DFT results

Boltzmann equation in r2SCAN+rVV10 gives Mg2Ga2Se4S (space group P-3m1) an off-diagonal share of the lattice thermal conductivity at room temperature from r2SCAN Boltzmann transport of 3.27 %, a r2SCAN+rVV10 anisotropy ratio (max/min) of the lattice thermal conductivity at room temperature of 6.46, a lattice thermal conductivity along the least conductive direction at room temperature (BTE, r2SCAN) of 0.99 W m⁻¹ K⁻¹, a mean phonon Γ/ω (r2SCAN+vdW, 300 K) of 2.6 % and a directionally averaged lattice thermal conductivity κL at room temperature from the r2SCAN phonon BTE of 4.59 W m⁻¹ K⁻¹.

Boltzmann equation in r2SCAN predicts that Cu2ZnSiTe2S2 (space group C2) has an off-diagonal share of the lattice thermal conductivity at room temperature from r2SCAN Boltzmann transport of 1.34 %, a κL anisotropy (max/min) at room temperature from the r²SCAN phonon BTE of 1.06, a lattice thermal conductivity along the least conductive direction at room temperature (r2SCAN) of 5.74 W m⁻¹ K⁻¹, a mean relative phonon linewidth at room temperature (BTE, r2SCAN) of 2.43 % and a directionally averaged lattice thermal conductivity κL at room temperature from the r2SCAN phonon BTE of 5.89 W m⁻¹ K⁻¹.

Boltzmann equation in r2SCAN gives Sr6YGa(BO3)6 (space group R-3) an off-diagonal share of the lattice thermal conductivity at room temperature from r2SCAN Boltzmann transport of 18.85 %, a κL anisotropy (max/min) at room temperature from the r²SCAN phonon BTE of 1.13, a lattice thermal conductivity along the least conductive direction at room temperature (BTE, r2SCAN) of 2.10 W m⁻¹ K⁻¹, a mean relative phonon linewidth at room temperature (BTE, r2SCAN) of 2.51 % and an average lattice thermal conductivity at room temperature (r2SCAN) of 2.19 W m⁻¹ K⁻¹.

Boltzmann equation in r2SCAN+rVV10 predicts that Ba3Si2As4 (space group C2/c) has an off-diagonal share of the lattice thermal conductivity at room temperature from r2SCAN Boltzmann transport of 10.00 %, a κL anisotropy (max/min) at room temperature from the r²SCAN phonon BTE of 1.33, a lattice thermal conductivity along the least conductive direction at room temperature (BTE, r2SCAN) of 1.28 W m⁻¹ K⁻¹, a mean relative phonon linewidth at room temperature (BTE, r2SCAN) of 1.70 %, a directionally averaged lattice thermal conductivity κL at room temperature from the r2SCAN phonon BTE of 1.42 W m⁻¹ K⁻¹ and an average lattice thermal conductivity at room temperature for a grain size of 20 nm (r2SCAN+rVV10) of 0.741 W m⁻¹ K⁻¹.

Boltzmann equation in r2SCAN+rVV10 gives CdTe an off-diagonal share of the lattice thermal conductivity at room temperature from r2SCAN Boltzmann transport of 2.00 %, a κL anisotropy (max/min) at room temperature from the r²SCAN phonon BTE of 1.00, a lattice thermal conductivity along the least conductive direction at room temperature (BTE, r2SCAN) of 5.52 W m⁻¹ K⁻¹, a mean relative phonon linewidth at room temperature (BTE, r2SCAN) of 2.70 % and an average lattice thermal conductivity at room temperature (r2SCAN+rVV10) of 5.52 W m⁻¹ K⁻¹. Measurements on it find a thermal conductivity of 7.5 W/(m K) (300 K).

Boltzmann equation in r2SCAN gives Sc4Ga4O11 (space group P1) an off-diagonal share of the lattice thermal conductivity at room temperature from r2SCAN Boltzmann transport of 32.43 %, a κL anisotropy (max/min) at room temperature from the r²SCAN phonon BTE of 1.22, a lattice thermal conductivity along the least conductive direction at room temperature (BTE, r2SCAN) of 2.54 W m⁻¹ K⁻¹, a mean relative phonon linewidth at room temperature (BTE, r2SCAN) of 4.04 % and a directionally averaged lattice thermal conductivity κL at room temperature from the r2SCAN phonon BTE of 2.85 W m⁻¹ K⁻¹.

Boltzmann equation in r2SCAN predicts that K3AsSe4 (space group Pnma) has an off-diagonal share of the lattice thermal conductivity at room temperature from r2SCAN Boltzmann transport of 40.85 %, a κL anisotropy (max/min) at room temperature from the r²SCAN phonon BTE of 1.44, a lattice thermal conductivity along the least conductive direction at room temperature (BTE, r2SCAN) of 0.30 W m⁻¹ K⁻¹, a mean relative phonon linewidth at room temperature (BTE, r2SCAN) of 6.64 % and an average lattice thermal conductivity at room temperature (r2SCAN) of 0.374 W m⁻¹ K⁻¹.

Boltzmann equation in r2SCAN predicts that K2Ti4O9 (space group C2/m) has an off-diagonal share of the lattice thermal conductivity at room temperature from r2SCAN Boltzmann transport of 24.34 %, a κL anisotropy (max/min) at room temperature from the r²SCAN phonon BTE of 3.69, a lattice thermal conductivity along the least conductive direction at room temperature (BTE, r2SCAN) of 1.14 W m⁻¹ K⁻¹, a mean relative phonon linewidth at room temperature (BTE, r2SCAN) of 2.84 % and an average lattice thermal conductivity at room temperature (r2SCAN) of 2.53 W m⁻¹ K⁻¹.